Q: What does GGA-PBEsol give for SrPd2Pt2Ag [Imm2, #44]?
A: The volume is 18.0 Å³/atom.

Q: What does r²SCAN give for Sc2SbBi [P6_3/mmc, #194]?
A: The volume is 26.5 Å³/atom.

Task: estimate the PET-OMAD-S (machine-learned potential) result for SnHfS2Se2 [C2, #5].
Answer: energy of formation -0.70 eV/atom

Q: What does HSE give for CaLaCu [Cmcm, #63]?
A: The calculated band gap is 0.00 eV.

Q: What does RS-DDH give for ordered Cs0.5Rb0.5LiHgS2 [Cmm2, #35]?
A: The calculated band gap is 4.21 eV.

Task: estimate the GGA-PBEsol result for ZrVB4 [P6/mmm, #191] (periodic 1/1 multilayer).
Answer: resistivity times mean free path, ρλ (along c) 11.11 10⁻¹⁶ Ω m²

Q: What does vdW-DF3-opt2 give for ZrTi2CuN [P4/mmm, #123]?
A: The density of states within about 0.4 eV of the Fermi level is 0.785 states/eV per atom.

Task: estimate the HSE result for CsPbBr3 [I4/mcm] (+1.6% biaxial strain in the (110) plane, other dimensions held).
Answer: calculated smallest direct gap 2.560 eV

Q: What does r²SCAN give for Ti4RhAu7 [C2/m]?
A: The net moment is 0.41 μB/atom.

Task: estimate the r2SCAN+D3(BJ)-ATM result for YScV2O8 [I-4].
Answer: static permittivity 20.3

Task: estimate the HISS result for ordered GaAs0.5Sb0.5 [P3m1, #156] (+2.4% uniaxial deformation along [11-20]).
Answer: calculated band gap 0.37 eV
As measured, unstrained GaAs0.5Sb0.5 (alloy, F-43m) has a band gap of 0.81 eV.

Q: What does GGA-PBEsol give for SrCu [R-3m, #166] (-2% uniaxial deformation along [0001])?
A: The lowest optical phonon at the zone centre (negative if imaginary) is 73.43 cm⁻¹.

Task: estimate the HSE result for BaSr2Zr3O9 [P4/mmm, #123].
Answer: density 5.633 g/cm³, mean distance to the nearest neighbour 2.241 Å, lattice constant a 4.155 Å, lattice constant c 12.47 Å and mean distance from the Zr site to its 6 nearest neighbours 2.078 Å

Task: estimate the LDA result for ordered PbSe0.5S0.25Te0.25 [Pm, #6].
Answer: energy of formation -0.35 eV/atom

Q: What does MACE-MPA-0 (machine-learned potential) give for BaAg2GaS4 [I-42m, #121] (remark: without LO-TO splitting)?
A: The top optical phonon is 305 cm-1.

Q: What does HSE give for Pd2CuSn4 [R-3m] (at 4 GPa)?
A: The lowest optical phonon at the zone centre (negative if imaginary) is 57.78 cm⁻¹.

Task: estimate the HISS result for Hg3MgS4 [P-43m].
Answer: calculated band gap 1.75 eV

Task: estimate the PET-MAD-S 1.6 (machine-learned potential) result for IrAu3 [I4/mmm].
Answer: lowest optical phonon at the zone centre (negative if imaginary) 96.04 cm⁻¹

Task: estimate the r²SCAN result for TiRhAl2 [P4/mmm, #123].
Answer: energy of formation -0.78 eV/atom

Task: estimate the r²SCAN result for WRh2Cu [I4/mmm, #139].
Answer: resistivity times mean free path, ρλ (in the basal plane) 13.10 10⁻¹⁶ Ω m² and resistivity times mean free path, ρλ (along c) 7.213 10⁻¹⁶ Ω m²

Q: What does HISS+SOC give for MgGeP2 (magnesium germanium phosphide) [I-42d, #122] (+2% biaxial strain parallel to (100)) (remark: without LO-TO splitting)?
A: The top optical phonon is 396 cm-1.

Q: What does MACE-MPA-0 (machine-learned potential) give for Ag2HgSnS4 [I-42m, #121] (-0.5% uniaxial deformation along [001])?
A: The volume is 25.5 Å³/atom.

Q: What does HSE03 give for CoCu2Ni [C2/m]?
A: The calculated band gap is 0.00 eV.

Task: estimate the GGA-PBEsol result for Ti3Zn2Sn [P4/mmm] (on the lattice of Ti3Zn2Ga).
Answer: lowest optical phonon at the zone centre (negative if imaginary) 97.76 cm⁻¹

Q: What does mBEEF give for HfZrSnS6 [Cm, #8]?
A: The hole mass (harmonic mean over directions) is 0.959 m_e.

Task: estimate the r²SCAN result for Ca2SrO3 [P-3m1, #164].
Answer: energy of formation -3.14 eV/atom

Task: estimate the r²SCAN result for Sr4CdCuP2As2 [Pm, #6].
Answer: calculated band gap 0.00 eV

Q: What does HSE give for pyrochlore Sc2Si2O7 [Fd-3m] (at 8 GPa)?
A: The lattice constant a is 9.183 Å, the density is 4.426 g/cm³, the mean distance to the nearest neighbour is 1.823 Å, the shortest distance from Sc to its first shell of neighbours is 1.988 Å, the longest distance from Sc to its first shell of neighbours is 1.988 Å and the change in volume is -2.758 %.
In the lab, Sc2Si2O7 (Fd-3m) at ambient pressure shows a = 9.287 Å (powder, X-ray diffraction). In the lab, Sc2Si2O7 (pyrochlore, Fd-3m) at ambient pressure shows a density of 4.28 g/cm³.

Q: What does rev-vdW-DF2 give for IrPtRu2Ni4Si4 [I4mm, #107]?
A: The volume is 12.4 Å³/atom.

Task: estimate the rVV10 result for TaSe2 (tantalum diselenide) [R-3m, #166] (+2% biaxial strain parallel to (0001)).
Answer: lowest optical phonon at the zone centre (negative if imaginary) 131.4 cm⁻¹

Task: estimate the vdW-DF-cx result for Cd2Zn3Al [R-3m, #166] (fixed Mg2Zn3Al cell).
Answer: calculated band gap 0.00 eV

Task: estimate the r²SCAN result for NaCoF6 [R-3, #148] (fixed NaIrF6 cell).
Answer: lowest optical phonon at the zone centre (negative if imaginary) 45.75 cm⁻¹